pyrochlore Hg2Ni2OF6: theory against experiment

Lattice constant a. Calculations give 10.51 Å with PBE+U. Experiment gives 10.326 Å (pyrochlore) and 10.326 Å (diffraction).

Volume. Calculations give 13.19 Å³/atom with PBE+U, 12.58 Å³/atom with r2SCAN meta-GGA, 12.48 Å³/atom with r2SCAN+U+rVV10, 12.65 Å³/atom with r2SCAN+U and 12.42 Å³/atom with r2SCAN+rVV10. In the lab it is 12.51 Å³/atom (diffraction).